With r2SCAN+rVV10, we obtain for Nd2Pd3Sb4 [Cmce] (remark: 4f levels left out) a calculated band gap of 0.00 eV. Calculations on Cs4SiTe4 [P-43n] with HSE06 yield a calculated band gap of 2.73 eV. With PBEsol, we obtain for CoNi2B [Pnma] a calculated band gap of 0.00 eV. With r2SCAN+rVV10, we obtain for NeRuAs2 [P-3m1] (nonmagnetic calculation) a calculated band gap of 0.00 eV. With HSE06, we obtain for iron trifluoride (FeF3) [Pmma] a calculated band gap of 4.98 eV. With r2SCAN+rVV10, we obtain for Sc2WN4 [Pnma] a calculated band gap of 2.30 eV. Calculations on Ca3Mn4Bi4Te [R-3m] with HSE06 yield a calculated band gap of 0.90 eV. Calculations on strontium zincate (SrZnO2) [Cmcm] with r2SCAN+U yield a calculated band gap of 2.71 eV. Experimentally, SrZnO2 (Pnma) has a band gap of 3.95 eV (nanostructure, optical absorption edge).